Simulation summary

r2SCAN+rVV10 run on Ba3Mg2Bi4 (space group C2/m) finished: shear modulus of elasticity = 19.3 GPa, Young modulus = 48.3 GPa, lateral contraction ratio ν = 0.25, mass per unit volume = 6.48 g/cm3, bulk modulus B = 32.3 GPa, universal anisotropy = 0.44
r2SCAN+rVV10 run on rhombohedral antimony(III) telluride (space group R-3m) finished: shear modulus of elasticity = 20.2 GPa, Young modulus = 49.8 GPa, lateral contraction ratio ν = 0.23, mass per unit volume = 6.33 g/cm3, bulk modulus B = 28.5 GPa, universal anisotropy = 1.7 [expt.: shear modulus 18 GPa (polycrystal, 300 K, resonant ultrasound), Young's modulus 45 GPa (polycrystal, 300 K, resonant ultrasound), density 6.44 g/cm³ (tetradymite), bulk modulus 30.2 GPa (powder, high-pressure X-ray diffraction)]
r2SCAN+rVV10 run on hexagonal ordered W0.25Mo0.75SeS (space group P-6m2) finished: shear modulus of elasticity = 38.3 GPa, Young modulus = 93.1 GPa, lateral contraction ratio ν = 0.22, mass per unit volume = 6.56 g/cm3, bulk modulus B = 39.9 GPa, universal anisotropy = 4.8
DFT (r2SCAN) run on orthorhombic B6Ta5 (space group Cmmm) finished: shear modulus of elasticity = 228 GPa, Young modulus = 548 GPa, lateral contraction ratio ν = 0.20, mass per unit volume = 13.8 g/cm3, bulk modulus B = 306 GPa, universal anisotropy = 0.12